{"compound": "YSi₂NbO₈", "space_group": "I-4", "method": "PBEsol", "lattice parameter a [Å]": 4.736, "lattice parameter c [Å]": 10.60, "calculated density [g/cm^3]": 5.112, "mean nearest-neighbour (NN) spacing [Å]": 1.746}
{"compound": "CaLa2SnO6", "space_group": "R-3", "system": "at 3 GPa", "method": "PBEsol", "volume [Å³/atom]": 14.0}
{"compound": "gamma-CuI", "space_group": "F-43m", "system": "-2.25% equibiaxial strain in (111)", "measured": "unstrained CuI (F-43m): electron mass 0.3 m_e (quoted handbook value)", "method": "LDA", "average electron effective mass [m_0]": 0.14}
{"compound": "MoTa₃O₆", "space_group": "R3", "system": "-0.5% [0001] uniaxial strain", "method": "PBEsol", "lattice parameter a [Å]": 4.835, "lattice parameter c [Å]": 16.49, "calculated density [g/cm^3]": 10.97, "mean nearest-neighbour (NN) spacing [Å]": 2.085, "distance from molybdenum to the closest atom in its first coordination shell [Å]": 2.110, "first-shell Mo bond distance (max.) [Å]": 2.147}
{"compound": "NbNaO₃", "space_group": "R3m", "system": "ε_biax = +1.5% in the (0001) plane, all other strains zero", "method": "SevenNet-0 (machine-learned potential)", "energy relative to the unstrained structure [meV per atom]": 5.347, "average in-plane stress (tensile positive) [GPa]": 4.209}
{"compound": "FeCuOS", "space_group": "Pm", "method": "PBEsol", "average DOS within approximately ±0.4 eV of the Fermi level [states/eV per atom]": 0.522, "maximum local spin moment [μB]": 3.228}
{"compound": "AlGa₅P₆", "space_group": "P3m1", "method": "HSE06@PBE", "calculated Eg [eV]": 2.23}
{"compound": "MnKF₃", "space_group": "P4/mmm", "measured": "MnKF3 (Pnma): ordered moment 4.8 μB (for Mn, give or take 0.2, at 10 K, by neutron diffraction, on a powder)", "method": "LDA", "maximum local spin moment [μB]": 4.511}
{"compound": "ReO3-type WO₃", "system": "[001] axis strained by +2%, remaining dimensions unchanged", "measured": "unstrained WO3 (P21/c): smallest direct gap 3.5 eV (direct optical gap, photoelectrochemical)", "method": "GW (G0W0 from LDA)", "calculated smallest valence-to-conduction band gap at the same k-point [eV]": 2.172}
{"compound": "rutile NbO2", "space_group": "P42/mnm", "method": "PBEsol", "average DOS within approximately ±0.2 eV of the Fermi level [states/eV per atom]": 0.520}
{"compound": "GaScN₂", "space_group": "R-3m", "method": "optB88-vdW", "formation energy [eV/atom]": -1.14}
{"compound": "PtNi3Si4", "space_group": "Pm", "method": "r2SCAN+rVV10", "average DOS within approximately ±0.2 eV of the Fermi level [states/eV per atom]": 0.258}
{"compound": "BiSbS3", "system": "sheet, -1.5% uniaxial strain in its plane, at right angles to a shortest lattice vector", "method": "PBEsol", "energy relative to the unstrained structure [meV per atom]": 1.394, "2D uniaxial stress σ (positive in tension) [N/m]": -1.076}
{"compound": "TaLi₂PO₆", "space_group": "P4/m", "system": "at a pressure of 4 GPa", "method": "PBE", "volume [Å³/atom]": 9.5}
{"compound": "SnMgO₃", "space_group": "C2/m", "method": "PBEsol", "volume [Å³/atom]": 12.3}
{"compound": "CoPt3Cu2", "space_group": "P3m1", "system": "-4.5% biaxial strain in the (11-20) plane", "method": "PET-OMat-S (machine-learned potential)", "volume [Å³/atom]": 13.3}
{"compound": "Al₄Ni", "space_group": "C2/m", "system": "at a pressure of 10 GPa", "method": "LDA", "volume [Å³/atom]": 13.1}
{"compound": "Cr₂CuS₄", "space_group": "Fd-3m", "system": "initial structure: I41/amd", "measured": "volume 16.86 Å³/atom (diffraction)", "method": "SevenNet-0 (machine-learned potential)", "volume [Å³/atom]": 17.1}
{"compound": "W4S5Se3", "space_group": "Pm", "system": "+2% biaxial strain in the (001) plane", "method": "LDA", "harmonic mean of the directional hole effective masses [m_0]": 0.678}
{"compound": "α-GeSe", "measured": "a = 4.44, b = 3.86, c = 10.81 Å (orthorhombic layered, on the paper's own axes), density 5.6 g/cm³ (orthorhombic, 298 K)", "method": "rev-vdW-DF2", "lattice parameter a [Å]": 11.07, "lattice parameter b [Å]": 3.898, "lattice parameter c [Å]": 4.374, "calculated density [g/cm^3]": 5.334, "mean nearest-neighbour (NN) spacing [Å]": 2.585}
{"compound": "V₂Cd₂O₇", "space_group": "C2/m", "system": "-1.2% equibiaxial strain in (001)", "method": "HSE06", "calculated smallest valence-to-conduction band gap at the same k-point [eV]": 4.099}
{"compound": "Ba₆GeN₂Te", "space_group": "P-6m2", "system": "+0.5% equibiaxial strain in (0001)", "method": "PBE", "volume [Å³/atom]": 34.2}
{"compound": "Cr₂As", "space_group": "P4/nmm", "method": "PET-OMat-S (machine-learned potential)", "formation energy [eV/atom]": -0.03}
{"compound": "TiFe", "space_group": "Pm-3m", "method": "SevenNet-l3i5 (machine-learned potential)", "remark": "without LO-TO splitting", "top zone-centre optical mode [1/cm]": 180}
{"compound": "Sn₃SiSe₈", "space_group": "C2/m", "system": "at the lattice parameters of Ti₃SiSe₈", "method": "PBEsol", "average DOS within approximately ±0.4 eV of the Fermi level [states/eV per atom]": 0.307}
{"compound": "Zr₂TiPb₃O₉", "space_group": "Cmmm", "method": "r²SCAN", "lattice parameter a [Å]": 5.801, "lattice parameter b [Å]": 17.49, "lattice parameter c [Å]": 4.073, "calculated density [g/cm^3]": 8.005, "mean nearest-neighbour (NN) spacing [Å]": 2.117, "distance from oxygen to the closest atom in its first coordination shell [Å]": 1.947}
{"compound": "Al2CS", "space_group": "P3m1", "system": "-2.4% biaxial strain in the (11-20) plane", "method": "PBEsol", "lattice parameter a [Å]": 3.385, "lattice parameter c [Å]": 5.882, "calculated density [g/cm^3]": 2.740, "mean nearest-neighbour (NN) spacing [Å]": 2.016, "distance from aluminum to the closest atom in its first coordination shell [Å]": 1.891, "first-shell Al bond distance (max.) [Å]": 2.007}
{"compound": "CrZn2Te3", "space_group": "Imm2", "method": "PBE", "average DOS within approximately ±0.2 eV of the Fermi level [states/eV per atom]": 0.422, "spin polarization P close to the Fermi level [%]": 100, "maximum local spin moment [μB]": 3.628}
{"compound": "ZnMn₂S₃", "space_group": "Immm", "system": "+3% [001] uniaxial strain", "method": "PBEsol", "remark": "not the ground state", "first-shell S bond distance (max.) [Å]": 2.528, "mean transverse strain ε_trans [%]": -0.630}
{"compound": "Ti₄Si₃Ge", "space_group": "P2/m", "system": "+1.5% [100] uniaxial strain", "method": "PBE", "average DOS within approximately ±0.2 eV of the Fermi level [states/eV per atom]": 0.550, "energy relative to the unstrained structure [meV per atom]": 0.889, "uniaxial stress σ (positive in tension) [GPa]": 1.486}
{"compound": "In2CO", "space_group": "P-6m2", "method": "LDA", "remark": "without LO-TO splitting", "top zone-centre optical mode [1/cm]": 481}
{"compound": "MoTiWS₆", "system": "2D form, in-plane uniaxial ε = +1%, ⊥ shortest lattice translation, other dimensions kept constant", "method": "optB86b-vdW", "calculated Eg [eV]": 0.27}